First-principles data

At the B1WC level, Hg3CdS2Se2 (space group Cmm2, no. 35) (remark: doubtful: the run may have ended in a false, metastable or unconverged electronic or spin state) shows a theoretical Eg^dir of 0.208 eV.
At the MS-PBEl level, GaAl7N8 (space group Cmmm, no. 65) (ε_biax = +1% in the (001) plane) shows a theoretical Eg^dir of 4.115 eV.
At the SCAN0 level, In2GaAlAs4 (space group P-4m2, no. 115) shows a theoretical Eg^dir of 1.933 eV.
According to PBE0, ScGa2AlN4 (space group P-4m2, no. 115) has a theoretical Eg^dir of 4.542 eV.
At the B3LYP level, In2C3N6 (space group C2/m) shows a theoretical Eg^dir of 3.226 eV.
According to PBEsol, YVO4 (space group P4/nbm, no. 125) has a theoretical Eg^dir of 2.171 eV. In the lab, YVO4 (I41/amd) shows a band gap of 3.8 eV.
At the LDA level, stannite Cu2ZnGeS4 (ε_[001] = +2.4%, uniaxial) shows a theoretical Eg^dir of 0.469 eV. Measurements on unstrained Cu2ZnGeS4 (stannite, I-42m) find a band gap of 2.25 eV (300 K, direct).
According to evGW0@r2SCAN, B3As2Sb (space group P3m1, no. 156) (under biaxial strain of -2.25% in the (10-10) plane, other dimensions fixed) has a theoretical Eg^dir of 2.397 eV.
According to HSE06, BaPbF6 (space group R-3m, no. 166) (same cell size and shape as BaSnF6) has a theoretical Eg^dir of 5.408 eV.
At the HSE06 level, Al5P3AsSb (space group R3m, no. 160) shows a theoretical Eg^dir of 1.463 eV.
According to N12, InS (space group Pnnm, no. 58) (ε_biax = +0.5% in the (100) plane) has a theoretical Eg^dir of 1.869 eV. Experiment gives unstrained InS (orthorhombic, Pnnm) a smallest direct gap of 2.58 eV (single crystal, 10 K, optical absorption).
At the HSE06 level, MgCd5S2Te4 (space group P3m1) (at 3 GPa) shows a theoretical Eg^dir of 1.118 eV.
At the HSE06 level, Li2TiO3 (space group Cmmm, no. 65) shows a theoretical Eg^dir of 4.558 eV.
At the vdW-DF level, Cs2SnHgBr6 (space group R-3, no. 148) shows a theoretical Eg^dir of 1.448 eV.
At the HSE06 level, Ag2InAlO4 (space group P-3m1, no. 164) (same cell size and shape as Ag2InGaO4) shows a theoretical Eg^dir of 2.939 eV.
At the LMBJ level, CdZnSn2SbP3 (space group P1, no. 1) (at a pressure of 8 GPa) shows a theoretical Eg^dir of 1.189 eV.
According to HSE06+D3, WSSe (space group P-6m2, no. 187) ([1-100], [0001] shear strain component = +1.2%) has a theoretical Eg^dir of 1.345 eV, an E_strain of 0.135 meV per atom and a stress in shear of 0.156 GPa. Experiment gives WSSe (alloy, P63/mmc) an optical gap of 1.77 eV (1 layer, micro-photoluminescence peak).
At the B3LYP level, In3GaAlN5 (space group R3m) (+1.5% biaxial strain in the (10-10) plane) shows a theoretical Eg^dir of 1.403 eV, an E_strain of 5.667 meV per atom and a mean in-plane stress (negative in compression) of 4.258 GPa.
At the r²SCAN level, SnSi3 (space group P2/m, no. 10) shows a theoretical Eg^dir of 0.292 eV.
At the LDA level, Cu2CdCl4 (space group P-42m, no. 111) shows a theoretical Eg^dir of 0.810 eV.
According to HSE06+D3(BJ), HfSe3 (space group P21/m) (+0.75% uniaxial strain along [010]) has a theoretical Eg^dir of 1.088 eV, an E_strain of 0.508 meV per atom and a stress along the uniaxial loading direction (positive for tension) of 1.011 GPa.
At the PBEsol level, SrSnTe2 (space group Cm) shows a theoretical Eg^dir of 0.599 eV.
According to HSE06, Ag2GeTe2S (space group Cmc21, no. 36) (at a pressure of 1 GPa) has a theoretical Eg^dir of 0.961 eV.
According to B3PW91, Pb3Zn3Se5Te (space group P3m1, no. 156) has a theoretical Eg^dir of 2.078 eV.